DFT results

With PBE, we obtain for SrFe2PbO6 (strontium iron lead oxide) (P4/mmm, no. 123) a volume per atom of 11.6 Å^3/atom. Calculations on tetragonal perovskite strontium stannate with r2SCAN yield a volume per atom of 13.2 Å^3/atom. Experimentally, SrSnO3 (Pnma) has a volume of 13.13 Å³/atom (diffraction). With PET-MAD-S 1.6 (machine-learned potential), we obtain for Si3Ge2Sn (Imm2, no. 44) (-1.6% strain applied along the [100] axis) a volume per atom of 23.1 Å^3/atom. With PBE, we obtain for Zn7Se2Te5 (R3m) (-0.8% biaxial strain in the (0001) plane) a volume per atom of 27.5 Å^3/atom. With PBEsol, we obtain for GaIn3As3Sb (Pmm2, no. 25) a volume per atom of 28.3 Å^3/atom. With r2SCAN, we obtain for ScGaAl2N4 (scandium gallium aluminum nitride) (P4/mmm, no. 123) a volume per atom of 9.4 Å^3/atom. With PBEsol, we obtain for HfSi5C3Ge3 (P3m1, no. 156) a volume per atom of 14.6 Å^3/atom. With GFN1-xTB (tight binding), we obtain for GaAl6As6Bi (R3m, no. 160) a volume per atom of 23.9 Å^3/atom.